## Cd7S2Se3Te2 (R3m)
PET-MAD-S 1.6+D3(BJ) (machine-learned potential) results
lowest optical phonon at the zone centre (negative if imaginary): 18.53 cm⁻¹
mean lattice thermal conductivity at 300 K: 3.279 W/(m K)
lattice thermal conductivity across the c axis at 300 K: 3.389 W/(m K)
lattice thermal conductivity along the c axis at 300 K: 3.059 W/(m K)
mean lattice thermal conductivity at 300 K with a single isotope of each element: 3.332 W/(m K)

## B2 Ba1 O6 Zr1 (R-3)
r2SCAN meta-GGA results
remark: without LO-TO splitting
highest zone-center phonon frequency: 1254 cm-1

## In3 Ni2 (P-3m1), +2% biaxial strain in the (11-20) plane
r2SCAN+rVV10 results
volume: 17.8 Å³/atom
measured: unstrained In3 Ni2 (P-3m1): volume 17.65 Å³/atom (diffraction)

## Ga1 Pt2 Ti1 (P6_3/mmc)
DFT (PBEsol) results
density of states within about 0.2 eV of the Fermi level: 0.515 states/eV per atom
shear modulus (Hill average): 58.72 GPa
Young's modulus (Hill average): 160.6 GPa
elastic constant C11: 314.6 GPa
elastic constant C12: 164.6 GPa
elastic constant C13: 131.5 GPa

## Mo3 Ni2 (C2/m)
DFT (PBEsol) results
volume: 13.3 Å³/atom

## H1 I2 K1 (I4/mcm), +3% biaxial strain in the (001) plane, other dimensions held
r2SCAN meta-GGA results
lowest optical phonon at the zone centre (negative if imaginary): 25.47 cm⁻¹
mean electronic relative permittivity: 3.184
long-wavelength refractive index (mean over directions): 1.784
birefringence (extraordinary less ordinary index): -0.247

## InGa2AlSb4 (Cm)
PET-OMAD-S (machine-learned potential) results
elastic Debye temperature: 230.9 K

## ordered ZnS0.25Se0.25Te0.5 (Cm)
HSE06 hybrid DFT results
lowest optical phonon at the zone centre (negative if imaginary): 51.24 cm⁻¹

## Au1 Li1 S1 (Cmcm)
WC results
mean electron effective mass: 0.39 m_e

## Al1 C1 In1 Ti2 (P4/mmm)
DFT-LDA results
formation energy: -0.40 eV/atom

## Cu2 Hg1 S2 Se1 Si1 Te1 (Cm), -1.5% uniaxial strain along [100], other dimensions held
r2SCAN meta-GGA results
energy relative to the unstrained cell: 1.989 meV/atom
uniaxial stress, positive in tension: -1.926 GPa

## C5 Mo2 Si3 (R3m), -1.5% uniaxial strain along [0001], other dimensions held
optB88-vdW results
density of states within about 0.2 eV of the Fermi level: 0.332 states/eV per atom